When the Rh-Co-Ni compound RhCo2Ni9 (P4/mmm) is calculated with MACE-MPA-0 (machine-learned potential), the cell volume per atom is 11 A^3/atom.
We ran DFT (PBEsol) on the Ir-Ga compound Ir3Ga (Fm-3m) and found that its cell volume per atom is 14 A^3/atom.
When rhombohedral barium titanate is calculated with DFT (PBEsol), the cell volume per atom is 13 A^3/atom. In the lab, it shows a volume of 12.84 Å³/atom (diffraction).
We ran N12 on Mo3Ru4Zn (R-3m) and found that its cell volume per atom is 14 A^3/atom.
We ran r2SCAN meta-GGA on Hf4ZrBN4 (I4/m) and found that its cell volume per atom is 12 A^3/atom.
We ran DFT-LDA on rock salt yttrium nitride (Fm-3m) and found that its cell volume per atom is 14 A^3/atom. Measurements on it find a volume of 14.65 Å³/atom (diffraction).
When the Zr-Fe-Hg compound Zr6FeHg5 (Immm) is calculated with r2SCAN meta-GGA, the cell volume per atom is 21 A^3/atom.
When zirconium copper sulfide (ZrCu3S4) (P-43m) ((001) plane strained biaxially by -1.5%) is calculated with PET-MAD-S 1.6 (machine-learned potential), the cell volume per atom is 21 A^3/atom.
We ran DFT (PBEsol) on rubidium copper gold oxide (Rb4CuAu3O8) (Cm) (at p = 0.5 GPa) and found that its cell volume per atom is 21 A^3/atom.
We ran SevenNet-l3i5 (machine-learned potential) on lithium neptunium sulfide (Li3NpS4) (Fmmm) and found that its cell volume per atom is 18 A^3/atom.
We ran HSE06 hybrid DFT on the U-Co-Ga compound UCoGa5 (P4/mmm) ((001) plane strained biaxially by +0.5%) and found that its cell volume per atom is 17 A^3/atom. As measured, unstrained UCoGa5 (P4/mmm) has a volume of 17.24 Å³/atom (diffraction).
When the Y-Cu-Al compound YCu4Al2 (I4/mmm) is calculated with GAM, the cell volume per atom is 15 A^3/atom.